MgSn2O3 (P21/m), (010) surface, 4.0 Å film / LAK / electron affinity 2.26 eV
In2GaPAs2 (010) (#44), 4.2 Å thick film / PBE+D3 / electron affinity 3.74 eV
InGa2AlP4 (#160), neutral aluminum self-interstitial (Al_i), 32-atom supercell, referenced to the pure elements / PBEsol (remark: doubtful) / formation energy 2.76 eV
Si2GeC (P3m1) / r2SCAN (remark: doubtful: it includes the strain energy of another functional's geometry) / energy of mixing from SiC and SiGe in the P63mc structure 511.9 meV/atom
Sc2InN3 (10-10) (#164), 8.4 Å thick film / PBE / electron affinity 3.46 eV
CuAg4Al (#6) / LDA / density of states within about 0.4 eV of the Fermi level 0.305 states/eV per atom
rhombohedral Bi2Se3 (R-3m), sheet, 1 layer / PBEsol+D3(BJ) / ionization potential 5.77 eV
Ga2AlP3 (#156), neutral gallium monovacancy (VGa) (site 1 of 2), 24-atom supercell, referenced to the pure elements / PBE / formation energy 4.18 eV
RuNiSi4 (101) (#123), 12.7 Å thick film / PBE (remark: doubtful: the cells may differ in a second way, such as a distortion that only some of them made, so their differences needn't come from the stated change) / density of states within about 0.2 eV of the Fermi level 0.324 states/eV per atom
WMo2Si6 (001) (#21), 13.2 Å thick film / WC / work function 4.53 eV
Ir4ZnAlB4 (C2/m) / PBEsol / volume 11.1 Å³ per atom
Hf3Zr2N5 (#12), tungsten dopant on a zirconium site (WZr), substitution level 1/6 / PBE / density of states within about 0.4 eV of the Fermi level 0.305 states/eV per atom
Ni2AuAlSb2 (11-20) (#160), 6.2 Å thick film / LDA (remark: doubtful) / density of states within about 0.2 eV of the Fermi level 0.642 states/eV per atom
GaVC2 (P63mc), (11-20) surface, 6.6 Å film / revPBE / electron affinity 3.46 eV
Ga3PAs2 (100) (#44), 8.0 Å thick film / PBE0@PBE / electron affinity 3.34 eV
ullmannite-type PdSbS (#198), tin dopant on an antimony site (SnSb), substitution level 1/8 / PBE / density of states within about 0.4 eV of the Fermi level 0.402 states/eV per atom
orthorhombic SrF2 (001), 3.7 Å thick film / PBEsol / ionization potential 8.58 eV [observed: SrF2 (Fm-3m): ionisation energy = 10.96 eV (printed as work function, counted from valence band top)]
C15 NbCo2 (#227) / PBE / density of states within about 0.4 eV of the Fermi level 1.586 states/eV per atom
NbVO5 (Cm), (010) surface, 7.5 Å film / RPBE / theoretical smallest direct gap 2.070 eV
α-SnSe, sheet, 3 monolayers / rev-vdW-DF2 / electron affinity 3.83 eV [observed: SnSe (orthorhombic (GeS-type, Pnma)): electron affinity = 4.03 eV ((100) face, photoemission plus optical absorption)]
LuAlO3 (R-3c) / PBEsol (remark: doubtful) / formation energy -3.46 eV per atom
H2InCrO4 (Pm), Hg substituting for In, 1 in 4 / WC (remark: doubtful: it includes the strain energy of another functional's geometry) / substitution energy 3.02 eV
InAlBN3 (#8), neutral boron monovacancy (VB) (next to 3 N), 36-atom supercell, referenced to the pure elements / PBEsol / formation energy 5.69 eV
2H-ZnS (10-10), 10.0 Å thick film / PBE0@PBE / theoretical smallest direct gap 4.101 eV [observed: bulk ZnS (2H, P63mc): band gap = 3.91 eV (2 K, gap at Gamma)]